Computed values

We ran HSE06 hybrid DFT on a nanosheet of Mg2PBr and found that its calculated VBM–CBM gap is 1.52 eV.
We ran mBJ on Ge2Si in Imma ([001]–[100] shear strain: +0.75%) and found that its calculated VBM–CBM gap is 1.01 eV.
We ran revPBE on GaBNSb in Pmm2 (at 1.5 GPa) and found that its calculated VBM–CBM gap is 0.00 eV.
We ran HSE06@PBE on KNaGa2O4 in P-1 and found that its calculated VBM–CBM gap is 4.68 eV.
We ran WC on NiS (nickel(II) sulfide) in P6_3/mmc (at the lattice parameters of NiSe) and found that its calculated VBM–CBM gap is 0.00 eV. In experiments on unstrained NiS (hexagonal NiAs-type, low-temperature phase, P63/mmc), the band gap is 0.15 eV (single crystal, optical reflectivity).
When CoNi4Si10 in I4/mmm (+2% biaxial strain in the (001) plane) is calculated with DFT-LDA, the calculated VBM–CBM gap is 0.00 eV.
When NbW2Mo in Pm (+0.75% uniaxial strain along [100]) is calculated with DFT (PBEsol), the calculated VBM–CBM gap is 0.00 eV.
We ran DFT (PBEsol) on K2HfF6 (potassium hexafluorohafnate) in C2/c (ε_biax = +2% in the (001) plane, all other strains zero) and found that its calculated VBM–CBM gap is 6.62 eV.
When NaFeO2 (sodium ferrite) in P4_12_12 (relaxed from P212121) is calculated with HSE06 hybrid DFT (remark: not the ground state), the calculated VBM–CBM gap is 3.04 eV.
When YSc2N3 in C2/m is calculated with r2SCAN meta-GGA, the calculated VBM–CBM gap is 0.41 eV.
When GeSnSeTe in R3m is calculated with DFT-LDA, the calculated VBM–CBM gap is 0.41 eV.
When AlGa3N2P2 in P3m1 (+2.4% biaxial strain in the (0001) plane, other dimensions held) is calculated with DFT (PBEsol), the calculated VBM–CBM gap is 0.00 eV.
We ran HSE06 hybrid DFT on Li2MnN2 in P-3m1 (+1.5% uniaxial strain along [1-100], other dimensions held) and found that its calculated VBM–CBM gap is 1.79 eV.
When 1T-SnSe2 in P-3m1 (-0.75% uniaxial strain along [0001]) is calculated with HSE06 hybrid DFT, the calculated VBM–CBM gap is 0.80 eV. In experiments on unstrained SnSe2 (P-3m1), the band gap is 1.21 eV (300 K, piezoreflectance).
We ran DFT-LDA on Ag2Cu2Al in Immm (biaxially strained by +1.2% in the (100) plane) and found that its calculated VBM–CBM gap is 0.00 eV.
When SnWO5 in I4mm is calculated with HSE06@PBE, the calculated VBM–CBM gap is 4.03 eV.
When Ga2AlPAs2 in I-4m2 (ε_biax = +3% in the (001) plane, all other strains zero) is calculated with DFT (PBE), the calculated VBM–CBM gap is 0.57 eV.
We ran GW (G0W0@PBE) on PbFCl-type zirconium oxysulfide (biaxially strained by +2% in the (001) plane) and found that its calculated VBM–CBM gap is 1.96 eV.
When w-indium nitride is calculated with B3LYP, the calculated VBM–CBM gap is 0.97 eV. Experiment gives it a band gap of 0.7 eV (wurtzite, 298 K, approximate).
We ran rSCAN on Li2PdO2 in Immm (on the lattice of Li2CuO2) and found that its calculated VBM–CBM gap is 1.63 eV.
When CaCd2ZnO4 in Pm ([010]–[001] shear strain: +2.4%) is calculated with HSE06@PBE, the calculated VBM–CBM gap is 2.01 eV.
We ran HSE06@PBE on Cs3Ta2NbO9 in P-3m1 and found that its calculated VBM–CBM gap is 3.35 eV.
When Ba2TiSnO6 in P4/mmm is calculated with B3LYP, the calculated VBM–CBM gap is 4.39 eV.
When InAl2P2As in Imm2 is calculated with HSE06@PBE, the calculated VBM–CBM gap is 2.04 eV.